KPbCr2F9 (Pnma): calculated and measured properties

Volume: experiment: 14.23 Å³/atom (293 K, diffraction) | calculated: r2SCAN+U 14.23 Å³/atom